First-principles data

Formula	Space group	Case	lab value	Theory	Remark	Result
NbW₃TiN₅	No. 156	-	-	PW91	-	average DOS within approximately ±0.2 eV of the Fermi level 0.470 states/eV per atom
RhCuAl₄	No. 123	-	-	PBEsol	doubtful: the k-mesh, or the interpolation on it, may be too coarse	average DOS within approximately ±0.2 eV of the Fermi level 0.467 states/eV per atom
Co2PtNiSi4	Pm	-1% biaxial strain in the (010) plane	-	PBE	-	average DOS within approximately ±0.2 eV of the Fermi level 0.248 states/eV per atom
InGaNSb	No. 156	biaxial ε∥ = +1%, (0001) plane	-	PBEsol	-	average DOS within approximately ±0.2 eV of the Fermi level 0.206 states/eV per atom; strain energy per atom 1.545 meV per atom; avg. in-plane stress (+ = tension) 1.252 GPa
Na₂Nb₂O₃Te₃	No. 160	-	-	PBE	doubtful	average DOS within approximately ±0.2 eV of the Fermi level 0.370 states/eV per atom
NbReS₂Se₂	No. 156	-	-	vdW-DF-C09	-	average DOS within approximately ±0.2 eV of the Fermi level 0.770 states/eV per atom; maximum site-projected spin moment 0.002 Bohr magnetons
MoMn	Cmmm	-1% uniaxial strain along [100]	-	PW91	-	average DOS within approximately ±0.2 eV of the Fermi level 0.998 states/eV per atom; average Fermi velocity 4.304 10⁵ m/s; spin polarization near the Fermi level 38.43 %; maximum site-projected spin moment 1.517 Bohr magnetons
Au₂In	No. 194	-	-	PBE	-	average DOS within approximately ±0.2 eV of the Fermi level 0.277 states/eV per atom
WSnS₄	No. 156	-	-	LDA	-	average DOS within approximately ±0.2 eV of the Fermi level 0.208 states/eV per atom
CSi₃	No. 115	+1.5% [100]/[001] shear strain	-	LDA	-	average DOS within approximately ±0.2 eV of the Fermi level 0.143 states/eV per atom
FeNbSe₄	No. 187	biaxial ε∥ = +2.4%, (0001) plane	-	LDA	-	average DOS within approximately ±0.2 eV of the Fermi level 0.768 states/eV per atom; spin polarization near the Fermi level -20.67 %; maximum site-projected spin moment 1.603 Bohr magnetons
alpha-titanium	No. 194	biaxial ε∥ = +0.5%, (0001) plane	-	PBEsol	-	average DOS within approximately ±0.2 eV of the Fermi level 1.058 states/eV per atom; average Fermi velocity 2.769 10⁵ m/s; strain energy per atom -0.029 meV per atom; avg. in-plane stress (+ = tension) 1.018 GPa
HfZrMo₄	No. 216	external pressure of 10 GPa	-	PBE	-	average DOS within approximately ±0.2 eV of the Fermi level 0.539 states/eV per atom
GeHfCSn	No. 156	-	-	LDA	-	average DOS within approximately ±0.2 eV of the Fermi level 0.492 states/eV per atom
AgIn	No. 221	-	-	SCAN	-	average DOS within approximately ±0.2 eV of the Fermi level 0.379 states/eV per atom; average Fermi velocity 12.68 10⁵ m/s
Nb₃Mo₃PtAl	No. 146	[0001] axis strained uniaxially by +2%	-	r²SCAN	-	average DOS within approximately ±0.2 eV of the Fermi level 1.232 states/eV per atom
B2 iron monoaluminide	-	[001] axis strained uniaxially by -1%	unstrained FeAl (Pm-3m): ordered moment = 0 μB (for Fe)	PBEsol	-	average DOS within approximately ±0.2 eV of the Fermi level 1.068 states/eV per atom; average Fermi velocity 3.208 10⁵ m/s; spin polarization near the Fermi level -72.43 %; maximum site-projected spin moment 0.732 Bohr magnetons; strain energy per atom 0.749 meV per atom; σ (uniaxial, tension positive) -1.940 GPa
VNb₂CN₂	No. 187	-	-	PBEsol	-	average DOS within approximately ±0.2 eV of the Fermi level 0.414 states/eV per atom
Zr₂Si₃C₃Sn₂	No. 160	-	-	rev-vdW-DF2	-	average DOS within approximately ±0.2 eV of the Fermi level 0.416 states/eV per atom
CdFeO₂	No. 123	external pressure of 3 GPa	-	PBEsol	-	average DOS within approximately ±0.2 eV of the Fermi level 0.504 states/eV per atom; average Fermi velocity 3.609 10⁵ m/s; spin polarization near the Fermi level -62.44 %; maximum site-projected spin moment 2.853 Bohr magnetons
TaSi₃C₂Ge₂	No. 35	external pressure of 5 GPa	-	r2SCAN+rVV10	-	average DOS within approximately ±0.2 eV of the Fermi level 0.294 states/eV per atom
Ti₃Zn	No. 25	-	-	LDA (VWN)	-	average DOS within approximately ±0.2 eV of the Fermi level 1.063 states/eV per atom; average Fermi velocity 1.533 10⁵ m/s
Ni₄AuCuSn₂	No. 166	biaxial ε∥ = +1.5%, (0001) plane	-	r²SCAN	-	average DOS within approximately ±0.2 eV of the Fermi level 0.489 states/eV per atom
CeZr	No. 166	-	-	LDA	-	average DOS within approximately ±0.2 eV of the Fermi level 2.447 states/eV per atom; average Fermi velocity 2.656 10⁵ m/s
ZrSeTe	P-6m2	-	-	r2SCAN+rVV10	doubtful	average DOS within approximately ±0.2 eV of the Fermi level 0.284 states/eV per atom
BiAlAsSb	No. 160	-	-	LDA	-	average DOS within approximately ±0.2 eV of the Fermi level 0.516 states/eV per atom; average Fermi velocity 9.640 10⁵ m/s
MnVAs2	P-3m1	-	-	WC	-	average DOS within approximately ±0.2 eV of the Fermi level 0.795 states/eV per atom; average Fermi velocity 2.650 10⁵ m/s; spin polarization near the Fermi level -18.22 %; maximum site-projected spin moment 2.388 Bohr magnetons
Cd2SSe	P4/mmm	-	-	PBEsol	doubtful	average DOS within approximately ±0.2 eV of the Fermi level 0.099 states/eV per atom
hexagonal rhenium diboride	No. 194	-	-	PBEsol	-	average DOS within approximately ±0.2 eV of the Fermi level 0.207 states/eV per atom
Pt3Cu	Pmmm	+2.4% uniaxial strain along [001]	-	SCAN	-	average DOS within approximately ±0.2 eV of the Fermi level 1.314 states/eV per atom; average Fermi velocity 2.906 10⁵ m/s
FePtNi₂	No. 51	[100] axis strained uniaxially by +2.4%	-	RPBE	-	average DOS within approximately ±0.2 eV of the Fermi level 0.719 states/eV per atom; spin polarization near the Fermi level -56.13 %; maximum site-projected spin moment 3.005 Bohr magnetons
HfTi₃CN	No. 38	-	-	PBEsol	-	average DOS within approximately ±0.2 eV of the Fermi level 0.563 states/eV per atom